{"formula": "Na2NiZnO4", "sg": "P2/m, monoclinic", "xc": "PET-MAD-S 1.6 (machine-learned potential)", "min. optical phonon freq. at Γ (imag. as negative) [cm⁻¹]": 145.2}
{"formula": "ordered Ga0.5Al0.5BN2", "sg": "Amm2, orthorhombic", "case": "+0.8% biaxial strain in the (001) plane", "xc": "DFT (PBEsol)", "min. optical phonon freq. at Γ (imag. as negative) [cm⁻¹]": 198.7, "mean κ_lat (T = 300 K) [W m⁻¹ K⁻¹]": 65.11, "κ_l,avg (300 K, no isotope scattering) [W m⁻¹ K⁻¹]": 68.61}
{"formula": "anatase titanium(IV) oxide", "sg": "I4_1/amd, tetragonal", "case": "+1% uniaxial strain along [110]", "measured": "TiO2 (I41/amd): thermal conductivity = 13.9 W/(m K) (film, 345 nm, in the basal plane, 295 K, beam-offset time-domain thermoreflectance), thermal conductivity = 4.3 W/(m K) (film, 345 nm, along c, 295 K, time-domain thermoreflectance); TiO2 (anatase, I41/amd): thermal conductivity = 5.7 W/(m K) (300 nm polycrystalline sputtered film, through-thickness, electrical conductivity below 3 S/m, pulsed light heating thermoreflectance)", "xc": "DFT (r2SCAN)", "min. optical phonon freq. at Γ (imag. as negative) [cm⁻¹]": 145.7, "mean κ_lat (T = 300 K) [W m⁻¹ K⁻¹]": 11.45, "300 K lattice thermal conductivity (LTC) transverse to the c axis [W m⁻¹ K⁻¹]": 13.64, "lattice contribution to the c-axis thermal conductivity at 300 K [W m⁻¹ K⁻¹]": 7.074, "κ_l,avg (300 K, no isotope scattering) [W m⁻¹ K⁻¹]": 11.49}
{"formula": "Cs2AgCl7", "sg": "I4/mmm, tetragonal", "xc": "DFT (LDA)", "min. optical phonon freq. at Γ (imag. as negative) [cm⁻¹]": 43.98}
{"formula": "Au2Bi2O2SSe", "sg": "P4mm, tetragonal", "xc": "rVV10", "min. optical phonon freq. at Γ (imag. as negative) [cm⁻¹]": -113.9}
{"formula": "BaYAgTe3", "sg": "Cmcm, orthorhombic", "xc": "DFT (PBEsol)", "min. optical phonon freq. at Γ (imag. as negative) [cm⁻¹]": 33.30}
{"formula": "mercuric molybdate (HgMoO4)", "sg": "C2/c, monoclinic", "case": "+2.4% uniaxial strain along [100], other dimensions held", "xc": "DFT (r2SCAN)", "min. optical phonon freq. at Γ (imag. as negative) [cm⁻¹]": 61.16, "average ε_∞": 4.987, "orientationally averaged refractive index in the long-wavelength limit": 2.233}
{"formula": "ordered Sn0.5Ge0.5O2", "sg": "Pmmm, orthorhombic", "case": "+3% uniaxial strain along [100]", "xc": "DFT (r2SCAN)", "min. optical phonon freq. at Γ (imag. as negative) [cm⁻¹]": 96.97}